Comparing methods with experiment: lattice constant a

Li2H6PtO6 (P-3)
- calculated, HSE06+D3: 5.311 Å
- calculated, r²SCAN+D3(BJ): 5.294 Å
- expt.: 5.341 Å

RbSc(SeO3)2 (P63mc)
- calculated, LDA: 5.568 Å
- calculated, r²SCAN0: 5.584 Å
- calculated, r²SCAN: 5.622 Å
- calculated, r²SCAN+D3: 5.613 Å
- calculated, PBE0: 5.61 Å
- calculated, optB88-vdW: 5.67 Å
- calculated, GGA-PBE: 5.673 Å
- calculated, r²SCAN+D4: 5.614 Å
- expt.: 5.593 Å (298 K, diffraction)

AgCs2AlF6 (Fm-3m)
- calculated, GGA-PBEsol: 8.645 Å
- calculated, HSE: 8.777 Å
- expt.: 8.729 Å (cubic elpasolite, high-pressure form)

Y3Ni6Al2 (Im-3m)
- calculated, GGA-PBE: 8.909 Å
- calculated, r²SCAN: 8.882 Å
- expt.: 8.94 Å (Ce3Ni6Si2 type)
- expt.: 8.915 Å (diffraction)